Simulation summary

Formula, Symmetry, Case, Functional, Remark, Result, lab value
Al3NP2, Imm2, -, WC, doubtful: the gap is so narrow that the bands may be inverted, mh* (harmonic average over directions) 0.498 m_0, -
hexagonal diamond Si, P6_3/mmc, "+1.5% biaxial strain in the (0001) plane, other dimensions held", r2SCAN, without LO-TO splitting, highest Γ-point phonon frequency 503 cm⁻¹, "unstrained Si (4-layer polytype, P63/mmc): highest zone-centre phonon 516 cm⁻¹ (powder, Raman at room temperature)"
MgAgAl4, C2/m, +0.8% biaxial strain in the (001) plane, EAM (force field), -, energy relative to the unstrained structure 0.560 meV/atom; mean biaxial stress (tension positive) 0.620 GPa, -
PbTaO3, Pm-3m, -, PET-MAD-S 1.6 (machine-learned potential), without LO-TO splitting, highest Γ-point phonon frequency 529 cm⁻¹, -
rhombohedral PbSnSSe, R3m, at 3 GPa, PBEsol, without LO-TO splitting, highest Γ-point phonon frequency 197 cm⁻¹, -
KLiMgTe2, I-4m2, -, GW (G0W0@HSE06), -, calculated lowest direct band-gap energy E_dir 4.009 eV, -
Be3Zn2Se5, R3m, -, PBEsol, -, calculated lowest direct band-gap energy E_dir 2.234 eV, -
monoclinic Al2P, C2/m, -, PBEsol, -, average DOS within approximately ±0.4 eV of the Fermi level 0.390 states/eV per atom, -
tetragonal ordered Hf0.5Ti0.5SiS4, I-4m2, -2.25% uniaxial strain along [100], r2SCAN, -, calculated bandgap energy 1.1 eV, -
Mo3Ru2Cu, P4/mmm, -, OFR2, doubtful: it includes the strain energy of another functional's geometry, heat of formation 0.2 eV per atom, -
Ra2LuBiO6, Fm-3m, -, LDA, -, calculated lowest direct band-gap energy E_dir 1.696 eV, -
wurtzite AlN, P6_3mc, -2.25% biaxial strain in the (11-20) plane, r2SCAN, -, calculated lowest direct band-gap energy E_dir 5.024 eV, "unstrained AlN (wurtzite, P63mc): band gap 6.2 eV (298 K)"
cubic Na2CdPb, F-43m, -, PBEsol, -, average DOS within approximately ±0.2 eV of the Fermi level 0.184 states/eV per atom; avg. Fermi velocity vF 7.397 10⁵ m/s; modulus of rigidity (Hill average) 13.90 GPa; isotropic Young's modulus in the Voigt–Reuss–Hill (VRH) scheme 35.76 GPa; second-order elastic constant C11 36.71 GPa; second-order elastic constant C12 23.54 GPa, -
Sc2AgIn, P4/mmm, at 1 GPa, HSE06, -, lowest q = 0 optical phonon frequency ν_opt (minus sign if imaginary) 94.60 cm⁻¹, -
rhombohedral Ti2Os3P2, R3m, -, r2SCAN, doubtful: the gap is so narrow that the bands may be inverted, mh* (harmonic average over directions) 0.268 m_0, -
rhombohedral B6Si, R-3m, -, r2SCAN, without LO-TO splitting, highest Γ-point phonon frequency 985 cm⁻¹, -
rhombohedral SnZnS2, R3m, -, EV93, -, mh* (harmonic average over directions) 0.648 m_0, -
geversite (PtSb2), -, -2.25% biaxial strain in the (001) plane, HSE06, -, calculated bandgap energy 0.0 eV, "unstrained PtSb2 (pyrite, Pa-3): band gap 0.11 eV"
tetragonal Ca2IrCdC, P4/mmm, on the lattice of Ca2IrAgC, r2SCAN, -, average DOS within approximately ±0.2 eV of the Fermi level 0.412 states/eV per atom, -
trigonal HfRePtSe6, P3m1, on the lattice of HfZrPtSe6, LDA, -, magnetic moment per atom 0.1 μB per atom, -
tetragonal YPt2Li, I4/mmm, -, PET-OMAD-S (machine-learned potential), -, lowest q = 0 optical phonon frequency ν_opt (minus sign if imaginary) 109.9 cm⁻¹, -
tetragonal Cu3Ag, I4/mmm, on the lattice of Pd3Ag, r2SCAN, -, ρλ along the c-axis 8.034 10⁻¹⁶ Ω m², -
rhombohedral SrZrN2, R-3m, -, r2SCAN, without LO-TO splitting, highest Γ-point phonon frequency 598 cm⁻¹, -
rhombohedral MgZrN2, R-3m, -2% biaxial strain in the (0001) plane, HSE06, -, calculated bandgap energy 1.8 eV, -